DFT results

[r2SCAN+D3(BJ)] InSb (P4/nmm) (remark: without LO-TO splitting): maximum zone-center phonon frequency (no LO-TO splitting) = 161 1/cm [observed: InSb (zincblende, F-43m): highest zone-centre phonon 179.6 cm⁻¹ (300 K, polarized micro-Raman)]
[r²SCAN] Mg6GeO8 (Fm-3m), -1.5% biaxial strain in the (001) plane (remark: without LO-TO splitting): maximum zone-center phonon frequency (no LO-TO splitting) = 639 1/cm
[PET-MAD-S 1.6 (machine-learned potential)] InLuF4 (C2/c) (remark: without LO-TO splitting): maximum zone-center phonon frequency (no LO-TO splitting) = 539 1/cm
[GGA-PBEsol] AlP (P4_2/mnm), +3% biaxial strain in (100), no Poisson relaxation (remark: without LO-TO splitting): maximum zone-center phonon frequency (no LO-TO splitting) = 421 1/cm
[r²SCAN] MgO (R3m), lattice parameters set to ZnO values (remark: without LO-TO splitting): maximum zone-center phonon frequency (no LO-TO splitting) = 664 1/cm [observed: unstrained MgO (rocksalt, Fm-3m): highest zone-centre phonon 396 cm⁻¹ (single crystal, 300 K, infrared spectroscopic ellipsometry)]
[SevenNet-0 (machine-learned potential)] SrTiGe (P4/nmm), on the lattice of SrMnGe (remark: without LO-TO splitting): maximum zone-center phonon frequency (no LO-TO splitting) = 249 1/cm
[r²SCAN] wurtzite BeTe, under 2 GPa pressure (remark: without LO-TO splitting): maximum zone-center phonon frequency (no LO-TO splitting) = 522 1/cm [observed: BeTe (F-43m): highest zone-centre phonon 461 cm⁻¹ (film, Raman scattering)]
[PET-OMAD-S (machine-learned potential)] Zn7HgS6Se2 (P3m1) (remark: without LO-TO splitting): maximum zone-center phonon frequency (no LO-TO splitting) = 335 1/cm
[GGA-PBEsol] InBPSb (R3m) (remark: without LO-TO splitting): maximum zone-center phonon frequency (no LO-TO splitting) = 681 1/cm
[PET-OMat-S+D3(BJ) (machine-learned potential)] InGaSe2I2 (Cm), +0.75% biaxial strain in the (010) plane (remark: without LO-TO splitting): maximum zone-center phonon frequency (no LO-TO splitting) = 251 1/cm
[GGA-PBEsol] Cd2Mg2SSe2Te (Amm2) (remark: without LO-TO splitting): maximum zone-center phonon frequency (no LO-TO splitting) = 312 1/cm
[r²SCAN] LiBiF4 (I41/amd) (remark: without LO-TO splitting): maximum zone-center phonon frequency (no LO-TO splitting) = 455 1/cm
[r²SCAN] Bi2CuAgBa2 (P-6m2) (remark: without LO-TO splitting): maximum zone-center phonon frequency (no LO-TO splitting) = 141 1/cm
[HSE] Ni2In3 (P-3m1) (remark: without LO-TO splitting): maximum zone-center phonon frequency (no LO-TO splitting) = 208 1/cm
[r²SCAN] Ga2ZnSiN4 (I-42m) (remark: without LO-TO splitting): maximum zone-center phonon frequency (no LO-TO splitting) = 813 1/cm
[PET-OMAD-S (machine-learned potential)] ZnCs4Sb2 (R-3m) (remark: without LO-TO splitting): maximum zone-center phonon frequency (no LO-TO splitting) = 276 1/cm
[GGA-PBEsol] ScAuO2 (P63/mmc), +1% biaxial strain in the (0001) plane (remark: without LO-TO splitting): maximum zone-center phonon frequency (no LO-TO splitting) = 692 1/cm
[GGA-PBEsol] Al2NbTi3C2 (P3m1) (remark: without LO-TO splitting): maximum zone-center phonon frequency (no LO-TO splitting) = 669 1/cm
[rVV10] Hf2TeSe4S2 (C2) (remark: without LO-TO splitting): maximum zone-center phonon frequency (no LO-TO splitting) = 277 1/cm
[SevenNet-0 (machine-learned potential)] Al3FeMn2 (P4/mmm) (remark: without LO-TO splitting): maximum zone-center phonon frequency (no LO-TO splitting) = 297 1/cm
[r2SCAN+D3(BJ)] Sb4S4I3Cl (Cm), on the lattice of Sb4Se4I3Cl (remark: doubtful: the cells may differ in a second way, such as a distortion that only some of them made, so their differences needn't come from the stated change; without LO-TO splitting): maximum zone-center phonon frequency (no LO-TO splitting) = 271 1/cm
[GGA-PBEsol] Cu2Ca2AsSb (P-6m2), (10-10) biaxial strain, ε = -1.2% (remark: without LO-TO splitting): maximum zone-center phonon frequency (no LO-TO splitting) = 248 1/cm
[HSE] Heusler AlCo2Ta, ε_[110] = -2.25%, uniaxial (remark: without LO-TO splitting): maximum zone-center phonon frequency (no LO-TO splitting) = 340 1/cm
[r²SCAN] CrV7 (I4/mmm), (001) biaxial strain, ε = +3% (remark: without LO-TO splitting): maximum zone-center phonon frequency (no LO-TO splitting) = 283 1/cm